Computed values

## coloradoite (HgTe), -1.5% biaxial strain parallel to (001)
HSE06 hybrid DFT results
calculated energy band gap: 0.0 eV
measured: unstrained HgTe (F-43m): band gap 0.0 eV (300 K)

## GeSi4Sn3 (R3m)
r2SCAN meta-GGA results
remark: without LO-TO splitting
highest-frequency Γ mode without LO–TO splitting: 450 cm^-1

## RhTa3 (Pm-3n)
DFT-LDA results
mean atomic volume: 16 Å³ per atom

## CdSeTeZn (P3m1), -1.5% biaxial strain parallel to (0001)
Stillinger-Weber (force field) results
remark: without LO-TO splitting
highest-frequency Γ mode without LO–TO splitting: 312 cm^-1

## BaAgSiGe2 (I4mm)
LAK results
remark: doubtful: it includes the strain energy of another functional's geometry
formation enthalpy: -0.1 eV/atom

## NbS (P-6m2), +2% biaxial strain parallel to (10-10)
r2SCAN meta-GGA results
c-axis length: 3.381 Å
volumetric mass density: 6.479 g cm⁻³
average distance from each atom to its closest neighbor: 2.539 Å
shortest S–X distance (X in the first shell): 2.539 Å
maximum first-shell bond length around sulfur: 2.557 Å
strain perpendicular to the (10-10) plane: -1.531 %
measured: unstrained NbS (WC type, P-6m2): a = 3.32, c = 3.23 Å (S-poor, in equilibrium with Nb, X-ray powder diffraction)

## Ti5Ru4Al (P4/mmm)
r2SCAN meta-GGA results
mean atomic volume: 15 Å³ per atom

## B2 CuPd (Pm-3m)
r2SCAN meta-GGA results
remark: without LO-TO splitting
highest-frequency Γ mode without LO–TO splitting: 213 cm^-1

## Ge4SSeTe2 (R3m)
HSE03 results
calculated min. direct gap: 0.852 eV
orientationally averaged effective hole mass (harmonic average): 0.300 m₀

## 1T-PdSe2 (P-3m1), at 20 GPa
PET-MAD-S 1.6 (machine-learned potential) results
remark: without LO-TO splitting
highest-frequency Γ mode without LO–TO splitting: 270 cm^-1
measured: PdSe2 (orthorhombic puckered pentagonal layered, Pbca) at ambient pressure: highest zone-centre phonon 271.5 cm⁻¹ (300 K, Raman)

## Ti2GeO (R3m)
r2SCAN meta-GGA results
lowest zone-center optical phonon frequency (negative if imaginary): 103.7 cm^-1

## Sc2Te (I4/mmm)
GGA-PBEsol results
density of states within about 0.2 eV of the Fermi energy: 0.931 states/eV per atom